Computed values

We ran PBEsol on NbMoCo4 in F-43m and found that its formation energy is -0.09 eV per atom.
We ran PBEsol on a two-dimensional crystal of Sn2SeTe and found that its EA is 3.53 eV.
We ran MACE-MPA-0 (machine-learned potential) on Sc9Al3O2 in P-3m1, No. 164 (uniaxial [11-20] strain of -1.2%) and found that its V/N is 18.3 Å³ per atom.
We ran PBEsol on Fe5Ni4Si3 in Imm2, No. 44 (Imm2 site ordering, fraction of unlike pairs = 67%) and found that its formation energy is -0.34 eV per atom.
When Ba2LuWO6 in P4/mmm (P4/mmm order with 67% unlike pairs) is calculated with r2SCAN, the calculated density is 8.306 g/cm³ and the mean nearest-neighbour distance is 2.194 Å.
When BaLa5S8 in I-4 is calculated with LDA (remark: doubtful: it includes the strain energy of another functional's geometry), the formation energy is -2.32 eV per atom.
We ran r2SCAN on In4Al3N2Sb5 in R3m, No. 160 and found that its calculated density is 5.223 g/cm³, its mean nearest-neighbour distance is 2.476 Å, its lattice parameter a is 4.213 Å, its cell length c is 73.02 Å and its mean bond length between the Sb site and its 4 nearest neighbours is 2.704 Å.
When Zr5Te4 in I4/m, No. 87 ((001) biaxial strain, ε = -1.5%) is calculated with PBEsol, the calculated energy band gap is 0.00 eV.
We ran r2SCAN on γ-TiAl in P4/mmm, No. 123 (uniaxial ε_[110] = +2.25%, ε_⊥ = 0) and found that its lowest q = 0 optical phonon frequency ν_opt (minus sign if imaginary) is 266.0 cm⁻¹.
We ran PBEsol+D3(BJ) on Sr5BiPO2 in Cm, No. 8 and found that its electron effective mass is 0.17 m0.
We ran PBEsol on RaSnH6 in R-3, No. 148 and found that its electron effective mass is 0.25 m0.
When TiSiO4 in Pmmm, No. 47 ((001) biaxial strain, ε = -2%) is calculated with PBEsol, the lattice parameter a is 2.741 Å, the unit-cell edge length b is 6.135 Å, the cell length c is 6.335 Å, the calculated density is 4.362 g/cm³, the mean nearest-neighbour distance is 1.812 Å and the d_min(Ti–first shell) is 1.864 Å.
We ran r2SCAN on SnGe in Amm2, No. 38 and found that its lattice parameter a is 5.543 Å, its unit-cell edge length b is 10.66 Å, its cell length c is 6.276 Å, its calculated density is 6.851 g/cm³, its mean nearest-neighbour distance is 2.729 Å and its minimum Sn–neighbor distance d_min is 2.759 Å.
When Li2CdTe2 in P21/m is calculated with r2SCAN (remark: doubtful: the result may have an error that comes from the set-up or the analysis), the electron effective mass is 0.34 m0.
When Mn3IrRhSe8 in Cm, No. 8 (at 4 GPa) is calculated with LDA (remark: not the ground state), the calculated energy band gap is 0.00 eV.
When WC-type NbN (sheared by +4.5% between the [11-20] and [1-100] axes) is calculated with PBEsol+DMFT, the long-time d-shell moment in the paramagnet (maximum over sites) is 0.000 Bohr magnetons, the maximum short-time (τ = 0) d-shell moment is 1.567 Bohr magnetons and the effective mass enhancement is 1.069.
When NiGa4 in P3121 is calculated with HSE06, the density of electronic states g(E) within roughly 0.4 eV on either side of the Fermi level is 0.286 states/eV per atom.
When Cd2InSbO6 in R3 (on the lattice of Mg2InSbO6) is calculated with SevenNet-0+D3(BJ) (machine-learned potential), the G_Hill is 47.19 GPa, the VRH Young's modulus is 133.1 GPa, the elastic constant C11 is 365.1 GPa, the elastic constant C12 is 278.2 GPa, the elastic constant C13 is 214.4 GPa and the elastic constant C33 is 235.3 GPa.
We ran HSE06 on Lu3BiO6 in R-3, No. 148 and found that its calculated energy band gap is 3.80 eV.
We ran PBEsol on Sr3Sc4O9 in R3, No. 146 and found that its formation energy is -3.36 eV per atom.
We ran PBE0-1/3 on Y3O4Br in P4/mmm, No. 123 and found that its calculated lowest direct bandgap is 4.904 eV.
When BaCuSn2 in Cmcm, No. 63 is calculated with PBEsol, the density of electronic states g(E) within roughly 0.2 eV on either side of the Fermi level is 0.438 states/eV per atom, the G_Hill is 30.36 GPa, the VRH Young's modulus is 76.60 GPa, the ν_VRH is 0.262, the polycrystalline longitudinal sound velocity is 3.688 km/s and the v_t (polycrystal) is 2.096 km/s.
We ran r2SCAN on Hf2PdNi3Al2 in P3m1 and found that its lattice parameter a is 4.097 Å, its cell length c is 8.155 Å, its calculated density is 9.711 g/cm³, its mean nearest-neighbour distance is 2.503 Å, its d_min(Al–first shell) is 2.440 Å and its maximum distance from Al to its first-shell neighbors is 2.521 Å.
In experiments on ZrS3 (P21/m), a = 5.12, b = 3.62, c = 8.98 Å (powder X-ray diffraction, on the paper's own axes) and the density is 3.66 g/cm³ (monoclinic, 298 K). We ran HSE06+D3 on ZrS3 in P2_1/m, No. 11 and found that its lattice parameter a is 5.123 Å, its unit-cell edge length b is 3.620 Å, its cell length c is 9.163 Å, its calculated density is 3.687 g/cm³, its mean nearest-neighbour distance is 2.321 Å and its lattice parameter β (conventional cell) is 96.70 deg.